Formula  Space group  Case  lab value  Method  Remark  Result
Ag2ZnSiTe4  I-42m  -  -  DFT (PBEsol)  -  volume 29.1 Å³ per atom
monoclinic Ba3Sr3As2PBr3  Cm, #8  biaxially strained by +1.2% in the (010) plane  -  hybrid DFT (HSE06)  -  calculated smallest direct gap 2.095 eV
tetragonal SrZrPd2 intermetallic  P4/mmm, #123  -  -  rev-vdW-DF2  -  density of states within about 0.2 eV of the Fermi level 0.661 states/eV per atom
rhombohedral SrSi (strontium monosilicide)  R-3m, #166  -  SrSi (Cmcm): volume 27.64 Å³/atom (diffraction)  MACE-MPA-0 (machine-learned potential)  -  volume 30.8 Å³ per atom
TiAuIn  F-43m  -  -  WC  -  volume 20.4 Å³ per atom
trigonal PbPtS3Te  P3m1, #156  -  -  rVV10  without LO-TO splitting  highest zone-center phonon frequency 303 cm⁻¹
orthorhombic Zr2Ni2Sn intermetallic  Cmmm, #65  biaxially strained by -0.75% in the (010) plane  -  SevenNet-l3i5 (machine-learned potential)  -  lowest optical phonon at the zone centre (negative if imaginary) 69.88 cm⁻¹
tetragonal ordered SrSe0.8Te0.2  I4/m, #87  -  -  r2SCAN+D4  -  mean electronic relative permittivity 4.833; long-wavelength refractive index (mean over directions) 2.198; birefringence (extraordinary less ordinary index) 0.000
orthorhombic In2Ga3BP6  Pmm2, #25  -  -  HISS  -  calculated band gap 1.43 eV
tetragonal Fr2MoOBr5  I4mm, #107  -  -  HLE17  -  largest spin moment on one atom 0.983 μB
orthorhombic Hg2ZnSeTe2  Imm2, #44  under 3 GPa  -  PET-OMat-S (machine-learned potential)  without LO-TO splitting  highest zone-center phonon frequency 185 cm⁻¹
TiPTe  Immm  -  -  PET-OMat-S (machine-learned potential)  -  volume 19.1 Å³ per atom
monoclinic Ta2O5 (tantalum pentoxide)  C2/m, #12  biaxially strained by -2% in the (100) plane  unstrained Ta2O5 (phase not stated): electronic permittivity 4.84 (refractive index squared), refractive index 2.28 (at 400 nm)  DFT (PBEsol)  -  lowest optical phonon at the zone centre (negative if imaginary) 54.62 cm⁻¹; mean electronic relative permittivity 3.808; long-wavelength refractive index (mean over directions) 1.951
rhombohedral MnCdSe2 (manganese cadmium selenide)  R-3m, #166  at the lattice parameters of MnHgSe2  -  DFT (PBEsol)  without LO-TO splitting  highest zone-center phonon frequency 294 cm⁻¹
MgZnO2  Pmmn  +2% biaxial strain in the (100) plane  -  PET-MAD-S 1.6 (machine-learned potential)  -  mean lattice thermal conductivity at 300 K 8.517 W/(m K); mean lattice thermal conductivity at 300 K with a single isotope of each element 8.622 W/(m K)
GeSi11  Pmm2  -  -  DFT (PBEsol)  -  longitudinal speed of sound in a polycrystal 8.151 km/s; transverse speed of sound in a polycrystal 4.838 km/s; elastic Debye temperature 585.1 K
monoclinic BaBeSnO4 (barium beryllium tin oxide)  Cm, #8  -  -  DFT (LDA)  -  mean electron effective mass 0.45 electron masses
rhombohedral ordered InSe0.75S0.25  R3m, #160  uniaxial strain ∥ [11-20]: +1%  -  rVV10  -  energy relative to the unstrained cell 0.462 meV/atom; uniaxial stress, positive in tension 0.490 GPa
orthorhombic AlSe (aluminum monoselenide)  Pnnm, #58  -  -  mBEEF  -  formation energy -0.76 eV per atom
CaYC4  Cmmm  -  -  PET-OMat-S (machine-learned potential)  -  shear modulus (Hill average) 36.57 GPa; Young's modulus (Hill average) 95.80 GPa; Poisson's ratio (Hill average) 0.310; longitudinal speed of sound in a polycrystal 6.305 km/s; transverse speed of sound in a polycrystal 3.310 km/s; elastic Debye temperature 450.1 K
AgCuIn  I4mm  -4.5% biaxial strain in the (100) plane  -  DFT (r2SCAN)  -  density of states within about 0.2 eV of the Fermi level 0.237 states/eV per atom; mean Fermi velocity 12.23 10⁵ m/s; energy relative to the unstrained cell 3.929 meV/atom; mean in-plane stress, positive in tension -0.953 GPa
monoclinic ordered AlP0.8Sb0.2  Cm, #8  at the lattice parameters of Ga5P4Sb  -  hybrid DFT (HSE06)  -  mean distance to the nearest neighbour 2.391 Å; mean distance from the Al site to its 4 nearest neighbours 2.426 Å
orthorhombic AgHg2InSe2S2  Fmm2, #42  -  -  hybrid DFT (HSE06)  -  volume 27.1 Å³ per atom
L12 Al3Y  -  -  -  WC  -  calculated band gap 0.00 eV